DFT results

Compound & Symmetry & Case & Method & Remark & Result & experiment \\
\hline
SnPt$_{3}$S$_{8}$ & - & $\mathrm{v_{S}}^{0}$ defect (site 2 of 4) in a sheet, 36-site supercell & HSE06 & - & computed widest gap near the Fermi level 1.171 eV; computed gap between filled and empty levels 1.171 eV & - \\
orthorhombic CdZn$_{3}$Se$_{2}$Te$_{2}$ & Pmm2, No. 25 & $\mathrm{v_{Cd}}^{0}$ defect, 32-site supercell & HSE06 & - & computed widest gap near the Fermi level 0.983 eV & - \\
A-type Y$_{2}$O$_{3}$ & - & $\mathrm{Er_{Y}}$ defect, 1 out of 12 & r2SCAN & doubtful & computed widest gap near the Fermi level 1.525 eV & undoped Y2O3 (Ia-3): band gap 5.6 eV (approximate value) \\
tetragonal AgInSe$_{2}$ & - & - & LAK & - & computed widest gap near the Fermi level 0.742 eV; computed gap between filled and empty levels 0.742 eV & band gap 1.22 eV (chalcopyrite, 300 K, optical absorption) \\
rhombohedral Na$_{2}$LiTlCl$_{6}$ & R3, No. 146 & $\mathrm{Li_{Tl}}^{0}$ defect, 40-site supercell & DD-r²SCANH & doubtful & computed widest gap near the Fermi level 4.769 eV & - \\
reidite (ZrSiO$_{4}$) & I4$_{1}$/a, No. 88 & $\mathrm{Cr_{Si}}$ defect, 1 out of 8 & HSE06 & - & computed widest gap near the Fermi level 3.546 eV; computed gap between filled and empty levels 3.546 eV; net spin moment of the cell 2 μB; largest spin moment on one atom 1.645 μB & undoped ZrSiO4 (I41/amd): band gap 7.1 eV (estimate from synchrotron-excited luminescence spectra) \\
monoclinic WMo$_{3}$SSe$_{7}$ & Pm, No. 6 & - & HSE06 & - & computed widest gap near the Fermi level 1.433 eV; computed gap between filled and empty levels 1.433 eV & - \\
orthorhombic LaBiTe & Pnma, No. 62 & $\mathrm{v_{Bi}}^{0}$ defect, 24-site supercell & HSE06 & - & computed widest gap near the Fermi level 0.338 eV; computed gap between filled and empty levels 0.000 eV & - \\
rhombohedral LaGaO$_{3}$ & - & $\mathrm{Mo_{Ga}}$ defect, 1 out of 8 & HSEsol & doubtful & computed widest gap near the Fermi level 3.011 eV & undoped LaGaO3 (orthorhombic perovskite, Pnma): band gap 4.4 eV \\
β-UCdO$_{4}$ & - & $\mathrm{v_{Cd}}^{0}$ defect, 24-site supercell & LDA+U & - & computed widest gap near the Fermi level 2.634 eV; computed gap between filled and empty levels 0.000 eV & - \\
rhombohedral Mg$_{2}$HfSnO$_{6}$ & R3, No. 146 & $\mathrm{Hf_{Sn}}^{0}$ defect, 40-site supercell & RS-DDH & - & computed widest gap near the Fermi level 6.750 eV; computed gap between filled and empty levels 6.750 eV & - \\
orthorhombic Bi$_{2}$OSF$_{2}$ & Pmc2$_{1}$, No. 26 & - & HSE06+D3(BJ) & - & computed widest gap near the Fermi level 3.301 eV; computed gap between filled and empty levels 3.301 eV & - \\
MgO & - & - & PBEsol+SOC & - & computed widest gap near the Fermi level 4.742 eV; computed gap between filled and empty levels 4.742 eV & band gap 7.8 eV (magnesia) \\
trigonal GeSi$_{11}$ & P31m, No. 157 & $\mathrm{Ge_{Si}}^{0}$ defect (site 2 of 5), 36-site supercell & HSE06 & - & computed widest gap near the Fermi level 0.950 eV; computed gap between filled and empty levels 0.950 eV & - \\
monoclinic Al$_{3}$PSb$_{2}$ & Pm, No. 6 & $\mathrm{O_{i}}^{0}$ defect, 48-site supercell & r²SCAN+D4 & - & computed widest gap near the Fermi level 1.167 eV; computed gap between filled and empty levels 1.167 eV & - \\
orthorhombic Ge$_{2}$N$_{2}$O & Cmc2$_{1}$, No. 36 & $\mathrm{P_{N}}$ defect, 6.25% P doping & HSE06 & - & computed widest gap near the Fermi level 4.066 eV; computed gap between filled and empty levels 4.066 eV & - \\
tetragonal BeZnS$_{2}$ & P$\bar{4}$m2, No. 115 & - & GW (G0W0 from HSE06) & - & computed widest gap near the Fermi level 4.498 eV; computed gap between filled and empty levels 4.498 eV & - \\
rhombohedral Cd$_{6}$HgS$_{5}$Se$_{2}$ & R3m, No. 160 & - & revPBE0 & - & computed widest gap near the Fermi level 1.815 eV; computed gap between filled and empty levels 1.815 eV & - \\
ScAlO3 perovskite & Pnma & Ni substituting for Al, 1 in 8 & HSE06 & - & computed widest gap near the Fermi level 2.580 eV; computed gap between filled and empty levels 2.580 eV; net spin moment of the cell 1 μB; largest spin moment on one atom 0.871 μB & - \\
orthorhombic Al$_{4}$CO$_{4}$ & Cmc2$_{1}$, No. 36 & $\mathrm{P_{O}}$ defect (site 2 of 3), 1 out of 16 & HSE06 & doubtful: the run may have ended in a false, metastable or unconverged electronic or spin state & computed widest gap near the Fermi level 1.204 eV; net spin moment of the cell 0.000 μB; largest spin moment on one atom 0.000 μB & - \\
trigonal Sc$_{3}$In$_{2}$GaN$_{6}$ & P$\bar{3}$m1, No. 164 & $\mathrm{P_{N}}$ defect (next to 3 Ga and 3 In), 1 out of 18 & r2SCAN & - & computed widest gap near the Fermi level 0.893 eV; computed gap between filled and empty levels 0.893 eV & - \\
monoclinic Zn$_{2}$SnSi$_{2}$O$_{8}$ & C2/m, No. 12 & - & r2SCAN & - & computed widest gap near the Fermi level 2.316 eV; computed gap between filled and empty levels 2.316 eV & - \\
monoclinic Ba$_{2}$CaAl$_{2}$P$_{4}$ & C2/m, No. 12 & $\mathrm{Sr_{Ba}}$ defect, 12.5% Sr doping & LDA & - & computed widest gap near the Fermi level 0.307 eV; computed gap between filled and empty levels 0.307 eV & - \\
triclinic PbSn$_{2}$S$_{3}$ & P$\bar{1}$, No. 2 & $\mathrm{v_{S}}^{0}$ defect (site 1 of 3), 36-site supercell & r2SCAN & - & computed widest gap near the Fermi level 1.113 eV; computed gap between filled and empty levels 1.113 eV & - \\
monoclinic CdZn$_{2}$S$_{3}$ & Cm, No. 8 & - & r²SCAN+D3(BJ) & - & computed widest gap near the Fermi level 2.188 eV; computed gap between filled and empty levels 2.188 eV & - \\
orthorhombic Sr$_{2}$CuF$_{6}$ & Cmce, No. 64 & - & MS0 & doubtful & computed widest gap near the Fermi level 3.008 eV & - \\
orthorhombic BaSi$_{2}$ & Pnma, No. 62 & - & r2SCAN & - & computed widest gap near the Fermi level 0.849 eV; computed gap between filled and empty levels 0.849 eV & band gap 1.3 eV (orthorhombic, BaSi2 type, 300 K, indirect; one of two listed values) \\
orthorhombic In$_{2}$AlBSb$_{4}$ & Pmm2, No. 25 & - & HSE06 & - & computed widest gap near the Fermi level 0.343 eV; computed gap between filled and empty levels 0.343 eV & - \\
cubic SnN$_{2}$ & Pa$\bar{3}$, No. 205 & $\mathrm{H_{i}}^{0}$ defect, 24-site supercell & PBEsol & - & computed widest gap near the Fermi level 0.398 eV; computed gap between filled and empty levels 0.000 eV & - \\
trigonal Cd$_{2}$ZnSSe$_{2}$ & P3m1, No. 156 & - & HSE06 & - & computed widest gap near the Fermi level 1.775 eV; computed gap between filled and empty levels 1.775 eV & - \\
tetragonal RuAl$_{3}$ & P4$_{2}$/mnm, No. 136 & $\mathrm{In_{Al}}$ defect (9-fold site), 1 out of 24 & HSE06 & - & computed widest gap near the Fermi level 0.501 eV; computed gap between filled and empty levels 0.501 eV & - \\
tetragonal MgAl$_{2}$Se$_{4}$ & I$\bar{4}$, No. 82 & $\mathrm{As_{Se}}$ defect, 1 out of 20 & EV93 & - & computed widest gap near the Fermi level 1.737 eV; computed gap between filled and empty levels 1.270 eV & - \\